Computed values

CoSi2 [Cmce] was studied in GFN1-xTB (tight binding), where its volume equals 13.3 Å³ per atom. In experiments on CoSi2 (Fm-3m), the volume is 12.87 Å³/atom (diffraction). PtBaN [P4_2/mmc] was studied in DFT-PBEsol, where its volume equals 20.4 Å³ per atom. Within DFT-PBEsol, LiNaKAsS4 [I-4] is found to have a volume of 23.4 Å³ per atom. Within DFT-PBEsol, Al2AsSb [Pmn21] is found to have a volume of 25.9 Å³ per atom. Within SevenNet-0 (machine-learned potential), PdLiCsF6 [P312] is found to have a volume of 18.2 Å³ per atom. Within r²SCAN+D3(BJ)-ATM, TiHf2Te6 [P-3m1] (under biaxial strain of -1% in the (0001) plane) is found to have a volume of 29.4 Å³ per atom. Sc4AlGaN2 [P-6m2] was studied in PET-OMat-S (machine-learned potential), where its volume equals 16.1 Å³ per atom. Within PET-MAD-S 1.6 (machine-learned potential), In2Al2PAs3 [P3m1] (+2.4% biaxial strain in the (10-10) plane) is found to have a volume of 25.7 Å³ per atom. Within DFT-r2SCAN, Cu2MgB2 [I4/mmm] is found to have a volume of 10.5 Å³ per atom. Within DFT-r2SCAN, Al5P2As2N [R3m] is found to have a volume of 19.3 Å³ per atom. Within DFT-r2SCAN, MgCaLi2Br4Cl2 [P1] (under uniaxial strain of +1% in the [010] direction) is found to have a volume of 24.9 Å³ per atom. Within DFT-r2SCAN, BSi2As [I-42d] (under biaxial strain of -0.5% in the (100) plane) is found to have a volume of 16.1 Å³ per atom. Pt3TeSe5 [P3m1] was studied in HSE06+D3(BJ), where its volume equals 19.6 Å³ per atom. Within DFT-HSE06, MoPt2 [Immm] (-1% uniaxial strain along [010]) is found to have a volume of 14.9 Å³ per atom. Experiment gives unstrained MoPt2 (Immm) a volume of 15.06 Å³/atom (diffraction). ordered PbZnS0.5Se1.5 [Pm] was studied in DFT (LDA) (remark: doubtful: it relaxed to a cell whose proportions differ from the given one's by over 8%), where its volume equals 22.1 Å³ per atom. Within CHGNet 0.3.0 (machine-learned potential), Ti3Ga [I4/mmm] is found to have a volume of 16.4 Å³ per atom. When Ti3Ga (P63/mmc) is measured, the volume is 16.54 Å³/atom (diffraction). ZnHg4S2Te3 [R3m] was studied in Stillinger-Weber (force field), where its volume equals 28.9 Å³ per atom. Hg5MgSe4Te2 [P3m1] was studied in PBEsol+U, where its volume equals 30.5 Å³ per atom. WZnN2 [P6_3mc] was studied in r²SCAN+SOC, where its volume equals 10.5 Å³ per atom. Within HISS, Ag2Ca2SeTeF2 [P4mm] is found to have a volume of 19.7 Å³ per atom. Within DFT-HSE06, PtGeSi [P-62m] (remark: doubtful: this method may have relaxed the cell to another structure than the given one) is found to have a volume of 16.8 Å³ per atom. NiYSi [P-6m2] was studied in OFR2, where its volume equals 17.7 Å³ per atom. Within HISS, AlZn2Y4Cd [R-3m] is found to have a volume of 24.0 Å³ per atom. Within PET-OMat-S (machine-learned potential), PbTi2 [P6_3/mmc] is found to have a volume of 19.3 Å³ per atom.